Computed values

Within r²SCAN+rVV10, the Cd4Te3Se (010) surface (space group Pmm2, #25) is found to have a specific surface energy of 0.4 J/m^2.
Within r²SCAN+rVV10, ikunolite (Bi4S3) is found to have a bulk modulus B_0 of 37 GPa.
Within r2SCAN, the Rb2Pd3PtO6 (0001) surface (space group R-3m, #166) is found to have a specific surface energy of 0.4 J/m^2.
Within r2SCAN, Ag5In3 (space group C2/c, #15) is found to have a formation energy of 0.0 eV atom⁻¹.
Within r²SCAN+rVV10, Ca7Sb3O2 (space group I4/mmm, #139) is found to have a crystal elongation from the Wulff construction of 1, a flatness of the equilibrium crystal habit of 1.07, an area fraction of the dominant facet family in the Wulff shape of 25 %, a surface energy weighted by Wulff facet area fractions of 0.709 J/m^2, a formation energy of a 5 nm nanoparticle of -1.733 eV atom⁻¹ and a Wulff crystal sphericity of 0.93.
VNiGa (space group P4mm) was studied in r2SCAN, where its surface energy weighted by Wulff facet area fractions equals 1.69 J/m^2, its area fraction of the dominant facet family in the Wulff shape equals 37 %, its flatness of the equilibrium crystal habit equals 1, its crystal elongation from the Wulff construction equals 1.08, its Wulff crystal sphericity equals 0.93 and its formation energy of a 5 nm nanoparticle equals -0.078 eV atom⁻¹.
In4Sb2Se9 (space group P2_1/m, #11) was studied in HSE06+D3, where its formation energy equals -0.5 eV atom⁻¹.
Within r2SCAN, the Ti3AlC4 (100) surface (space group Pm-3m, #221) (remark: on the TiAlC2 side of (100), O next to Ti, H to C) is found to have an adsorption energy ΔE_ads of H2O dissociated into neighboring fragments, calculated with r2SCAN of -1.12 eV.
As measured, Bi12TiO20 (I23) has a volume of 16.09 Å³/atom (293 K, diffraction). Within r2SCAN, Bi12TiO20 (space group I23) is found to have a mean atomic volume of 16 Å³ per atom.
Within r²SCAN with independent particles and HSE06's gap, at long wavelengths, Zn2GaO2N (space group P6_3mc, #186) (gap: HSE06, wavelength: 589, thickness: 500) is found to have an index of refraction n(λ → ∞) at the independent-particle level of 2.05 and a Δn(ω→0) in the IPA of 0.011.
Dy2O2(CO3) (space group Cmcm) (ion: Cu, by: interstitial, directions: 1) was studied in a search for hops corrected in HSE06 (with a learned potential, which alone relaxed some or all structures), where its lowest barrier to long-range interstitial Cu migration with the HSE06 hybrid functional equals 1.022 eV.
ZrNiIr (space group Imma, #74) was studied in PBEsol, where its theoretical density equals 12.65 g/cm3, its formation energy ΔE_cp relative to the most competing phases equals 35 meV per atom and its density of states at the Fermi level equals 1.11 per eV per atom.
Within r2SCAN, Y24Al7TcO48 (space group P1, #1) is found to have a formation energy of -3.7 eV atom⁻¹.
Within HSE06, Gd3ScO6 (space group Ia-3, #206) is found to have a calculated smallest valence-to-conduction band separation at the same k-point of 4.92 eV.
The (001) surface of CuNbO3 (space group C2/m) (atoms: as cut) was studied in r2SCAN, where its IE (semilocal DFT) equals 4.58 eV and its electron affinity χ from a semilocal functional equals 3.35 eV.
Within HSE06, a neutral vacant sulfur site in RbPt2S3 (space group R-3m, #166) (S-rich) is found to have an E_form of 2.8 eV.
Within r2SCAN, Ta5Al3C (space group P6_3/mcm, #193) is found to have a theoretical density of 11.98 g/cm3, a formation energy ΔE_cp relative to the most competing phases of 43 meV per atom, an energy of cohesion of 6.84 eV atom⁻¹ and a density of states at the Fermi level of 0.30 per eV per atom.
Within r²SCAN+rVV10, Sc2SBr2 (space group R-3m) is found to have a formation energy of -2.0 eV atom⁻¹.
MnCr2O8 (space group P-3, #147) was studied in r²SCAN+rVV10, where its formation energy equals -1.8 eV atom⁻¹.
BaZn2(PO4)2 (space group P2_1/c, #14) was studied in HSE06, where its calculated E_g equals 6.1 eV.
CaZn11 (space group I4_1/amd, #141) was studied in PBEsol, where its bulk modulus B_0 equals 86 GPa.
Within r²SCAN+rVV10, Lu3BiSe2 (space group P-3m1, #164) is found to have a bulk modulus B_0 of 81 GPa.
When YPtSb (F-43m) is measured, the volume is 23.05 Å³/atom (diffraction). YPtSb (space group F-43m) was studied in r2SCAN, where its mean atomic volume equals 24 Å³ per atom.
The (111) surface of BiInO4 (space group P2/c) was studied in r2SCAN, where its IP equals 6.1 eV.